DFT results

## hexagonal UMn6Sn6 intermetallic in P6/mmm, no. 191
r2SCAN+rVV10 results
max. atomic moment: 3.68 Bohr magnetons
saturation magnetisation μ_0M_s: 0.81 T
magnitude of the spin polarization at the Fermi level: 43 %
magnetic energy difference ΔE = E_other − E_FM (lowest-energy other order): -62 meV per magnetic atom

## monoclinic CsN3 (cesium azide) in C2/m, no. 12
r²SCAN results
magnetization M: 0.00 μB/atom

## Heusler Co2NbAl in Fm-3m
LDA results
magnetization M: 0.43 μB/atom
experiment: saturation moment per atom 0.338 μB (L2_1)

## Rb2MgSiS4 in I-4
r2SCAN+rVV10 results
formation enthalpy: -1.36 eV atom⁻¹

## TlVF3 in P63/mmc
r2SCAN+U results
mean atomic volume: 16.4 Å³ per atom

## orthorhombic cesium magnesium germanide Cs2MgGe4 in Fddd, no. 70
r²SCAN results
mean atomic volume: 39.0 Å³ per atom

## hexagonal AsF5 (arsenic pentafluoride) in P63/mmc, no. 194
r2SCAN+D4 results
mass density: 3.32 g/cm3
ΔE vs. competing phases: -226 meV per atom

## half-Heusler TiRhSb in F-43m
r²SCAN results
calculated band gap E_g: 0.94 eV

## tetragonal manganese iron arsenide Mn3Fe5As4 in P4mm, no. 99
r²SCAN results
remark: the magnetic order is undecided
max. atomic moment: 3.83 Bohr magnetons
saturation magnetisation μ_0M_s: 0.00 T
magnitude of the spin polarization at the Fermi level: 0.0 %
magnetic energy difference ΔE = E_other − E_FM (lowest-energy other order): -81 meV per magnetic atom

## trigonal Si4As2Te3 in P-3, no. 147
r2SCAN+rVV10 results
magnetization M: 0.00 μB/atom

## rhombohedral sodium rhodium fluoride NaRhF6 in R-3, no. 148
r²SCAN results
mass density: 3.52 g/cm3
ΔE vs. competing phases: -40 meV per atom
crystal binding energy relative to isolated atoms: 3.47 eV atom⁻¹

## hexagonal Be3B2N4 in P63/mmc, no. 194
r²SCAN results
mass density: 3.02 g/cm3
ΔE vs. competing phases: 228 meV per atom
crystal binding energy relative to isolated atoms: 5.83 eV atom⁻¹

## low-temperature phase MnBi in P63/mmc
PBE with spin-orbit coupling in second variation results
MAE per unit volume K (PBE): -2.14 MJ/m³
magnetocrystalline anisotropy energy per magnetic atom (PBE): -0.650 meV
PBE orbital magnetic moment of the most magnetic atom: 0.114 Bohr magnetons

## Sr2CmTaO6 in P21
r²SCAN results
formation enthalpy: -3.31 eV atom⁻¹

## monoclinic MnF3 (manganese(III) fluoride) in C2/c, no. 15, transition: Curie
PBE force theorem results
θ_CW (magnetic force theorem): 167 K
width of the magnon spectrum from force-theorem calculations: 52 meV
spin-wave stiffness D from the magnetic force theorem: 14 meV Å²
experiment: Curie-Weiss temperature 8 K

## MnThF6 in Cmmm
r²SCAN results
max. atomic moment: 4.41 Bohr magnetons
saturation magnetisation μ_0M_s: 0.00 T
magnetic energy difference ΔE = E_other − E_FM (lowest-energy other order): -4 meV per magnetic atom

## RhPd3Pt4 in I4/mmm
GGA-PBE results
calculated band gap E_g: 0.00 eV

## hexagonal TaNF in P-6m2, no. 187
r²SCAN results
mean atomic volume: 12.1 Å³ per atom

## hexagonal FeB3O6 in P63/mmc, no. 194
r2SCAN+U results
max. atomic moment: 4.07 Bohr magnetons
saturation magnetisation μ_0M_s: 0.00 T
magnetic energy difference ΔE = E_other − E_FM (lowest-energy other order): -9 meV per magnetic atom

## tetragonal La2AgIn intermetallic in P4/mmm, no. 123
r²SCAN results
magnetization M: 0.12 μB/atom

## LiMnPO4 in P21/c
r2SCAN+U results
formation enthalpy: -2.50 eV atom⁻¹

## monoclinic Gd(OH)3 (gadolinium hydroxide) in P21, no. 4
r2SCAN+rVV10 results
mean atomic volume: 8.6 Å³ per atom
experiment: Gd(OH)3 (P63/m): volume 9.00 Å³/atom (diffraction)

## rhombohedral manganese palladium fluoride MnPdF6 in R-3, no. 148
r2SCAN+U results
max. atomic moment: 3.92 Bohr magnetons
saturation magnetisation μ_0M_s: 0.00 T
magnetic energy difference ΔE = E_other − E_FM (lowest-energy other order): -7 meV per magnetic atom

## orthorhombic MnCrO4 (manganese chromate) in Cmmm, no. 65
r²SCAN results
magnetization M: 0.00 μB/atom
experiment: Mn0.5Cr0.5O2 (alloy, orthorhombically distorted rutile, CaCl2 type, Pnnm): saturation moment per atom 0.107 μB